Simulation summary

## ordered W0.25Mo0.75Se1.25Te0.75 [No. 6]
r²SCAN50 results
calculated width of the largest electronic gap close to EF: 3.248 eV
calculated occupied-unoccupied gap: 3.248 eV

## Sc2HfN2 [R-3m], neutral N vacancy, 35-atom cell
r2SCAN results
mean outward relaxation of the nearest neighbours around the defect: 0.056 angstrom
maximum displacement of a host atom from its unrelaxed position: 0.068 angstrom

## rosiaite-type manganese antimonate
GAM results
calculated width of the largest electronic gap close to EF: 1.260 eV
calculated occupied-unoccupied gap: 1.260 eV
experiment: MnSb2O6 (P321): band gap = 1.78 eV (nanostructure, photoacoustic spectroscopy)

## GaNbO4 [P2/c], Ta substituting for Nb, 1 in 8
HSE06 results
length of lattice vector a: 4.603 angstrom
unit-cell parameter b: 5.569 angstrom
c: 4.944 angstrom
average distance from the dopant site to its 6 nearest neighbors: 1.990 angstrom
ΔV/V (per-atom volumes): 0.105 %

## ordered Sn0.2Ge0.8S0.4Te0.6 [No. 8], neutral missing Te atom (site 1 of 3), 30-atom cell, chemical potentials of the pure elements
r2SCAN results
E_form: 1.9 eV

## RbLiPdF6 [No. 149], (11-20)-oriented surface, 10.5 Å thick film
PBEsol results
electron affinity: 7.3 eV

## Zr2VSi2 [No. 127], (100)-oriented surface, 9.9 Å thick film
SOGGA results
magnetic moment per atom: 0.4 Bohr magnetons per atom

## Sr4Mg3Zn2 [No. 12]
PET-OMat-S (machine-learned potential) results
isotropic shear modulus μ (Hill approximation): 11.03 GPa
Young's modulus E in the Hill approximation: 28.01 GPa
Poisson's ratio (Hill): 0.270
isotropic aggregate VP: 3.393 km s⁻¹
transverse wave speed cT in a polycrystalline solid: 1.906 km s⁻¹
elastic-constant Debye temperature TD: 195.6 K

## cerium niobate [No. 15], (010)-oriented surface, 5.6 Å thick film
PBEsol+SOC results
workfunction: 3.8 eV

## tungsten dinitride [No. 181]
MACE-MPA-0 (machine-learned potential) results
enthalpy of formation: -0.3 eV atom⁻¹

## MnFe3Ni [No. 107], (110)-oriented surface, 7.9 Å thick film
SOGGA results
workfunction: 4.8 eV

## La2Pd3AgGe4 [No. 115], neutral antisite Ge on the Pd sublattice (5-fold site), 30-atom cell, chemical potentials of the pure elements
r²SCAN+SOC results
remark: doubtful: it includes the strain energy of another functional's geometry
E_form: 1.1 eV

## InAl4N2P3 [No. 160], (11-20)-oriented surface, 3.6 Å thick film
PBEsol results
electron affinity: 3.7 eV

## monoclinic indium germanate, Ru at the In position, substituted fraction x = 1/6
LDA results
remark: doubtful: it includes the strain energy of another functional's geometry
substitution energy: 3.1 eV

## Y3Ag2In [No. 123], (101)-oriented surface, 13.7 Å thick film
PBEsol results
electronic DOS in a window of about ±0.2 eV centered on the Fermi energy: 0.966 states/eV per atom

## In2AlSb3 [No. 59], (010)-oriented surface, 11.7 Å thick film
WC results
remark: doubtful: it includes the strain energy of another functional's geometry
specific surface energy: 0.4 J m⁻²

## Ca2Zn7In [No. 115]
r2SCAN results
electronic DOS in a window of about ±0.4 eV centered on the Fermi energy: 0.415 states/eV per atom

## Mn4ZnGaC2 [No. 187], (11-20)-oriented surface, 4.3 Å thick film
BEEF-vdW results
workfunction: 4.5 eV

## WRuGe2 [No. 225], neutral missing Ru atom, simulation box of 32 atoms
HISS results
electronic DOS in a window of about ±0.4 eV centered on the Fermi energy: 0.773 states/eV per atom

## Mo2C [P-31m], N substituting for C (site 1 of 2), 1 in 9
r2SCAN results
length of lattice vector a: 5.207 angstrom
c: 4.756 angstrom
average distance from the dopant site to its 6 nearest neighbors: 2.094 angstrom
ΔV/V (per-atom volumes): -0.255 %

## YRuSn3 [No. 107]
HSE06 results
remark: doubtful: it includes the strain energy of another functional's geometry
enthalpy of formation: -0.4 eV atom⁻¹

## La3NbO7 [C2221], Sn substituting for Nb, 1 in 4
r²SCAN+D3(BJ) results
substitution energy: 6.1 eV

## fluorite calcium fluoride, (311)-oriented surface, 6.5 Å thick film
HSE06 results
electron affinity: 1.5 eV

## TiMo3Se4Te4 [No. 156], neutral missing Mo atom (site 2 of 3), 36-atom cell, chemical potentials of the pure elements
SOGGA results
remark: doubtful: it includes the strain energy of another functional's geometry
E_form: 4.1 eV